First-principles data

crystal, space group, functional, remark, result, experimental value
Ag3Cl6Ru, "R-3m, no. 166", r²SCAN+rVV10, -, largest atomic moment 0.71 μB; magnetisation 0.00 T; lead of parallel spins over the best other order -1 meV per magnetic atom, -
BFeO4Pb, "Pnma, no. 62", r²SCAN+U+rVV10, -, largest atomic moment 3.95 μB; magnetisation 0.00 T; lead of parallel spins over the best other order -39 meV per magnetic atom, -
La2NiS5Zn, "Pbcm, no. 57", r²SCAN+rVV10, -, largest atomic moment 1.20 μB; magnetisation 0.00 T; lead of parallel spins over the best other order -198 meV per magnetic atom, -
Y2Ni2O5, Cmcm, r²SCAN+U, -, largest atomic moment 1.67 μB; magnetisation 0.00 T; lead of parallel spins over the best other order -3 meV per magnetic atom, -
Fe2BeSi, I4/mmm, r2SCAN meta-GGA, -, largest atomic moment 1.56 μB; magnetisation 0.00 T; size of the spin polarisation at Fermi level 0.00 %; lead of parallel spins over the best other order -32.8 meV per magnetic atom, -
Gd2MoO5, "C2/m, no. 12", r2SCAN meta-GGA, the magnetic order is undecided, largest atomic moment 6.87 μB; magnetisation 0.70 T; size of the spin polarisation at Fermi level 62 %; lead of parallel spins over the best other order -6 meV per magnetic atom, -
VCrGe2, Amm2, r2SCAN meta-GGA, -, largest atomic moment 2.40 μB; magnetisation 0.00 T; size of the spin polarisation at Fermi level 0.00 %; lead of parallel spins over the best other order -115 meV per magnetic atom, -
Ca2ZrCrC2N2, P63/mmc, r2SCAN meta-GGA, -, largest atomic moment 1.32 μB; magnetisation 0.00 T; size of the spin polarisation at Fermi level 0.00 %; lead of parallel spins over the best other order -120 meV per magnetic atom, -
MnNbO6P2, "P1, no. 1", r²SCAN+U+rVV10, the magnetic order is undecided, largest atomic moment 4.28 μB; magnetisation 0.00 T; size of the spin polarisation at Fermi level 0.00 %; lead of parallel spins over the best other order -4 meV per magnetic atom, -
MnO2 (manganese(IV) oxide), "Pbcn, no. 60", r²SCAN+U, -, largest atomic moment 2.51 μB; magnetisation 0.00 T; lead of parallel spins over the best other order -12.7 meV per magnetic atom, "MnO2 (rutile, P42/mnm): ordered moment 2.34 μB (for Mn, neutron scattering)"
Lu2NiO5, "Pnma, no. 62", r²SCAN+U, -, largest atomic moment 0.53 μB; magnetisation 0.00 T; size of the spin polarisation at Fermi level 97 %; lead of parallel spins over the best other order 6 meV per magnetic atom, -
O5Rh2Zn, "Imm2, no. 44", r2SCAN meta-GGA, -, largest atomic moment 0.42 μB; magnetisation 0.27 T; size of the spin polarisation at Fermi level 62 %; lead of parallel spins over the best other order 6 meV per magnetic atom, -
CsFe2P4, "I4/mmm, no. 139", r2SCAN meta-GGA, -, largest atomic moment 2.30 μB; magnetisation 0.00 T; size of the spin polarisation at Fermi level 0.00 %; lead of parallel spins over the best other order -45 meV per magnetic atom, -
CuSeO4 (cupric selenate), "Pnma, no. 62", r²SCAN+U+rVV10, -, largest atomic moment 0.75 μB; magnetisation 0.00 T; lead of parallel spins over the best other order -7 meV per magnetic atom, "ordered moment 0.9 μB (for Cu, 7.2 K)"
CuO (copper monoxide), "P42/mmc, no. 131", r2SCAN meta-GGA, -, largest atomic moment 0.58 μB; magnetisation 0.00 T; lead of parallel spins over the best other order -39 meV per magnetic atom, CuO (C2/c): ordered moment 0.65 μB (for Cu)
O4RuTl, "P21/c, no. 14", r2SCAN meta-GGA, -, largest atomic moment 1.36 μB; magnetisation 0.00 T; lead of parallel spins over the best other order -126 meV per magnetic atom, -